DFT results

Q: What does SevenNet-0 (machine-learned potential) give for trigonal Rb$_4$HfPtBr$_{12}$ [No. 164] (remark: without LO-TO splitting)?
A: The highest zone-center phonon frequency is 200 cm⁻¹.

Task: estimate the HSE06@PBE result for orthorhombic CsYHgSe$_3$ [No. 63] (-1% biaxial strain parallel to (001)).
Answer: calculated band gap 2.30 eV
Experiment gives unstrained CsYHgSe3 (Cmcm) a band gap of 2.54 eV (single crystal, (001) face, single-crystal optical absorption).

Task: estimate the GLLB-SC result for cubic BaCl$_2$ ([001] axis strained uniaxially by +1.5%).
Answer: hole mass (harmonic mean over directions) 1.320 m_e

Q: What does PBE+D3(BJ) give for monoclinic Ga$_8$Te$_3$Se$_3$S$_2$ [No. 6]?
A: The calculated band gap is 0.53 eV.

Q: What does r2SCAN meta-GGA give for a 2D sheet of GeP (both in-plane lattice constants changed by +0.5%)?
A: The calculated smallest direct gap is 2.085 eV.

Q: What does MACE-MPA-0 (machine-learned potential) give for monoclinic Co$_2$PtNiSi$_4$ [No. 6]?
A: The formation energy is -0.58 eV per atom.

Q: What does DFT (PBEsol) give for beta-Ge$_3$N$_4$ [No. 176] (under biaxial strain of -3.6% in the (0001) plane, other dimensions fixed)?
A: The lowest optical phonon at the zone centre (negative if imaginary) is 31.58 cm⁻¹ and the mean electronic relative permittivity is 4.974.

Task: estimate the PET-OMat-S (machine-learned potential) result for CoNi3B2 [Fmm2].
Answer: shear modulus (Hill average) 100.9 GPa and Young's modulus (Hill average) 267.7 GPa

Task: estimate the DFT (PBE) result for trigonal Al$_2$AsSb [No. 156] (+2% [0001] uniaxial strain, lateral dimensions fixed).
Answer: mean distance to the nearest neighbour 2.565 Å, shortest distance from Al to its first shell of neighbours 2.527 Å and longest distance from Al to its first shell of neighbours 2.730 Å

Task: estimate the PET-OMat-S (machine-learned potential) result for monoclinic In$_3$Ga$_2$AlSb$_6$ [No. 5] (remark: without LO-TO splitting).
Answer: highest zone-center phonon frequency 277 cm⁻¹

Task: estimate the r2SCAN meta-GGA result for trigonal TaNbC [No. 156] (P3m1 configuration, 33% heteroatomic pairs).
Answer: density of states within about 0.4 eV of the Fermi level 0.305 states/eV per atom

Q: What does AM05 give for SnGe3SeTe3 [Cm] (+2% biaxial strain in the (001) plane)?
A: The hole mass (harmonic mean over directions) is 0.267 m_e.

Task: estimate the PET-OMat-S (machine-learned potential) result for trigonal NbW$_3$CrN$_5$ [No. 156].
Answer: lowest optical phonon at the zone centre (negative if imaginary) -35.91 cm⁻¹

Task: estimate the DFT-LDA result for rhombohedral SbGaPAs [No. 160] (remark: doubtful: it relaxed to a cell whose proportions differ from the given one's by over 8%).
Answer: density of states within about 0.2 eV of the Fermi level 0.174 states/eV per atom and mean Fermi velocity 5.790 10⁵ m/s

Task: estimate the PBE+U result for hexagonal Na$_3$Eu$_3$GeAs$_4$ [No. 186].
Answer: largest spin moment on one atom 6.750 μB

Q: What does DFT (PBEsol) give for VTa2NbS8 [Pmmm]?
A: The density of states within about 0.4 eV of the Fermi level is 0.558 states/eV per atom, the spin polarisation near the Fermi level is 14.33 % and the largest spin moment on one atom is 0.806 μB.

Task: estimate the DFT-LDA result for tetragonal BiMnO$_3$ [No. 99].
Answer: net magnetic moment 0.79 μB per atom
In the lab, BiMnO3 (monoclinic distorted perovskite, C2/c) shows a saturation moment per atom of 0.72 μB (ceramic, 5 K, magnetometry).

Task: estimate the DFT (PBE) result for rhombohedral PbGe$_9$ [No. 160].
Answer: density of states within about 0.2 eV of the Fermi level 0.084 states/eV per atom

Q: What does PBE+U give for Fe4Ta2O9 [P1]?
A: The volume is 11.7 Å³ per atom.

Task: estimate the rev-vdW-DF2 result for trigonal TaMoTe$_4$ [No. 164].
Answer: formation energy -0.27 eV per atom

Q: What does PBEsol+D3(BJ) give for alpha-LiAlO$_2$ [No. 166] ([0001] axis strained uniaxially by +1%)?
A: The calculated band gap is 6.45 eV.

Q: What does DFT (PBE) give for monoclinic BiPd [No. 14]?
A: The volume is 21.9 Å³ per atom.
Experimentally, BiPd (P63/mmc) has a volume of 22.04 Å³/atom (diffraction).

Q: What does DFT (PBE) give for 2H-CuInO$_2$ [No. 194]?
A: The lowest optical phonon at the zone centre (negative if imaginary) is 37.95 cm⁻¹.

Task: estimate the SevenNet-l3i5 (machine-learned potential) result for AgAlSb4O12 [P2/m].
Answer: volume 12.4 Å³ per atom